crystal	space group	system	theory	remark	result	experiment
PdNiSi	P-62m	(10-10) surface plane, film thickness 10.7 Å	PBEsol	doubtful: it includes the strain energy of another functional's geometry	surface energy 2.18 J/m2	-
FeCoB2	Pmc21	-	PBEsol	-	net moment 0.25 μB/atom	-
ZrO2	Ccce	N substituting for O, under -3.6% of biaxial strain in the (110) plane, 25% N	RPBE	-	net spin moment of the cell 0.982 μB; largest spin moment on one atom 0.618 μB	-
vacancy-ordered double perovskite Cs2TeBr6	Fm-3m	-	HSE06@PBE	-	calculated band gap 2.59 eV	optical gap = 1.9 eV (powder, absorption edge)
Hf2VC3	C2/m	(100) surface plane, film thickness 13.5 Å	PBE	-	mean distance to the nearest neighbour 2.151 Å; distance between the film's outermost nuclei 11.37 Å; shortest distance between two atoms 1.950 Å	-
Ga3AlN3P	P3m1	-	revPBE	-	density of states within about 0.4 eV of the Fermi level 0.061 states/eV per atom	-
TaAsP	C2/m	(010) surface plane, film thickness 10.0 Å	r2SCAN	-	density of states within about 0.2 eV of the Fermi level 0.246 states/eV per atom	-
theta-Al2O3	C2/m	(100) surface plane, film thickness 11.6 Å	MS2	-	electron affinity 2.17 eV	Al2O3 (phase not stated): electron affinity = 1 eV
lithium niobate-type ZnGeO3	-	(11-20) surface plane, film thickness 5.0 Å	PBEsol	-	electron affinity 5.21 eV	-
Cd5S3Se2	R3m	neutral sulfur vacancy (V_S) (site 1 of 3), 30 atoms/cell	PBE	-	mean outward shift of the defect site's first shell of neighbours -0.235 Å; largest shift of a host atom 0.729 Å	-
PdTeSe	P3m1	neutral antisite palladium on the selenium sublattice (Pd_Se), 27 atoms/cell	LDA	-	density of states within about 0.4 eV of the Fermi level 0.406 states/eV per atom	-
W	-	(111) film, about 7 Å thick, with Fe for the outermost W	PBE	-	density of states within about 0.2 eV of the Fermi level 0.934 states/eV per atom; spin polarisation near the Fermi level -14.93 %; largest spin moment on one atom 2.398 μB	-
AgAuAs2O6	C2/c	-	HSE06@PBE	-	calculated band gap 3.24 eV	-
Ta2Te3S	-	2D slab	HSE06	-	calculated band gap 0.00 eV	-
HfSiC2	R3m	(11-20) surface plane, film thickness 8.3 Å	PBE	-	mean distance to the nearest neighbour 1.942 Å; distance between the film's outermost nuclei 6.967 Å; shortest distance between two atoms 1.820 Å	-
Li2Ga2SiGe	P-4m2	-	LDA	doubtful: it includes the strain energy of another functional's geometry	energy of mixing from LiGaSi and LiGaGe in the F-43m structure 1.598 meV/atom	-
NiAs-type CrSb	P63/mmc	(11-20) surface plane, film thickness 6.0 Å	PBE	-	density of states within about 0.4 eV of the Fermi level 0.660 states/eV per atom; spin polarisation near the Fermi level 27.76 %; largest spin moment on one atom 3.284 μB	-
ScAlN2	R-3m	(11-20) surface plane, film thickness 4.6 Å	PET-OMat-S (machine-learned potential)	-	surface energy 2.82 J/m2	-
SnPtS4	P2/m	sheet, 2 layers	LDA	-	electron affinity 5.12 eV	-
CoCu	P63/mmc	(10-10) surface plane, film thickness 8.6 Å	PBE	-	mean distance to the nearest neighbour 2.448 Å; distance between the film's outermost nuclei 7.706 Å; shortest distance between two atoms 2.400 Å	-
Mo2SeS3	Cm	2D slab, 2 ML	PBE	doubtful	ionization energy 4.89 eV	-
ScTaC2	R-3m	(11-20) surface, 4.8 Å film	LDA	doubtful: it includes the strain energy of another functional's geometry	surface energy 3.78 J/m2	-
Zn5S3Se2	R3m	(11-20) surface plane, film thickness 7.9 Å	Stillinger-Weber (force field)	-	surface energy 1.07 J/m2	-
CsRb	P21/m	(010) surface plane, film thickness 21.0 Å	PBE	doubtful: it includes the strain energy of another functional's geometry	surface energy 0.07 J/m2	-